[DFT-HSE06] Cd2ZnSe3 (space group Cmc21): calculated band-gap energy = 1.75 eV; vs lab value: Cd2ZnSe3 (alloy, P63mc): band gap = 1.99 eV (295 K, photoluminescence)
[DFT-r2SCAN] Ba2Ca2InGa3Al4 (space group I4mm): volume per atom = 26.3 Å3/atom
[DFT-r2SCAN] Sc3Ti3W2Zn4 (space group I4/mmm) (remark: doubtful: the cell and its end members may not have kept one structure): E_mix (ref. Ti3WZn2 and Sc3WZn2, both P4/mmm) = 15.20 meV per atom
[r2SCAN+D3(BJ)-ATM] Ba2LaNbO6 (space group C2/m): volume per atom = 16.1 Å3/atom; vs lab value: volume = 16.10 Å³/atom (diffraction)
[GAM] In2Ga2BAs5 (space group I-4m2), uniaxial strain ∥ [110]: +3%: E(ε) − E(0) = 4.424 meV per atom, tension-positive uniaxial stress = 2.053 GPa
[DFT-PBEsol] Sc2AlN3 (space group Immm), +2.4% uniaxial strain along [010]: calculated min. direct gap = 1.616 eV
[PET-OMat-S+D3(BJ) (machine-learned potential)] Si2Te3S (space group Cm): volume per atom = 30.8 Å3/atom
[DFT-PBEsol] CuNb2S5O (space group P1), uniaxial strain ∥ [010]: +4.5%, transverse dimensions constant: calculated band-gap energy = 0.00 eV